Calculated properties

We ran GGA-PBE on a neutral In-on-Al antisite (site 1 of 2) in InGaAl2O6 (R3) (40-atom cell, from the pure elements) and found that its formation enthalpy is 4.36 eV. When a neutral O vacancy (site 5 of 5) in K2SbNbO6 (No. 25) (40-atom supercell, referenced to the pure elements) is calculated with GGA-PBEsol, the formation enthalpy is 3.15 eV. When a (111)-oriented antifluorite Na2S surface (No. 225) (slab thickness = 3.8 Å) is calculated with HSE03, the calculated smallest direct gap is 2.950 eV. When a neutral interstitial H atom in Hf3ZrO8 (No. 121) (24-atom supercell, referenced to the pure elements) is calculated with SevenNet-l3i5 (machine-learned potential), the formation enthalpy is 1.91 eV. When a two-dimensional (2D) nanosheet of SnSSe (No. 164) (1L) is calculated with PBE+D3(BJ), the calculated smallest direct gap is 1.377 eV. When the (100) surface of AgInSe2 (P4/nmm) (3.9 Å film) is calculated with GGA-PBEsol, the density of states within about 0.2 eV of the Fermi energy is 0.216 states/eV per atom. When a neutral N vacancy in 2H-AlN (simulation box of 36 atoms) is calculated with GGA-PBEsol, the average outward relaxation of the first-neighbor shell around the defect is -0.027 Å and the largest displacement of a host atom is 0.035 Å. When a two-dimensional (2D) nanosheet of CuCrBr4 (No. 10) (1L) is calculated with PET-OMat-S (machine-learned potential) (remark: doubtful: it includes the strain energy of another functional's geometry), the heat of formation is -0.71 eV/atom. When a (11-20)-oriented InAlO3 surface (No. 161) (slab thickness = 5.2 Å) is calculated with r²SCAN, the ionization potential (IP) is 6.62 eV. When InGaAlAs3 (No. 6) is calculated with r²SCAN, the V/N is 24.6 A^3/atom. When PdSe2 (No. 205) is calculated with GGA-PBEsol, the V/N is 19.4 A^3/atom. Experimentally, PdSe2 (Pbca) has a volume of 21.20 Å³/atom (diffraction). When a neutral Si vacancy (site 1 of 2) in GeSi5N8 (No. 82) (28-atom supercell, referenced to the pure elements) is calculated with SevenNet-0 (machine-learned potential), the formation enthalpy is 10.29 eV.